DFT results

1. cubic NaCaIrH6 in No. 216, neutral vacancy on the hydrogen sublattice (V_H), calculated in a cell of 72 atoms: hybrid DFT (HSE06) calculated largest gap near EF 1.778 eV, calculated electronic gap between occupied and empty levels 1.680 eV, total magnetic moment per cell 1 μB, maximum local spin moment 0.132 μB
2. Ba2WO5 in Pnma: hybrid DFT (HSE06) calculated largest gap near EF 4.353 eV, calculated electronic gap between occupied and empty levels 4.353 eV; vs experimental value: band gap = 3.9 eV (powder, UV-vis diffuse reflectance)
3. Cs2NiBrCl5 in I4mm: hybrid DFT (HSE06) calculated largest gap near EF 1.577 eV, calculated electronic gap between occupied and empty levels 1.577 eV
4. Zn4S3Se in P63mc, Sb substituting for Se, 1 in 6: DFT (PBEsol) calculated largest gap near EF 0.671 eV, calculated electronic gap between occupied and empty levels 0.000 eV